Calculated properties

Task: estimate the HSE12s result for quaternary Heusler CrFeCoGe (F-43m, #216) ((001) biaxial strain, ε = +1.6%).
Answer: net spin moment 1.47 μB per atom
In experiments on unstrained CrFeCoGe (F-43m), the saturation moment per atom is 0.75 μB (polycrystal, 5 K, M(H) in a PPMS).

Q: What does HSE06+D3(BJ) give for O (R-3m) (at 1.5 GPa)?
A: The net spin moment is 1.00 μB per atom.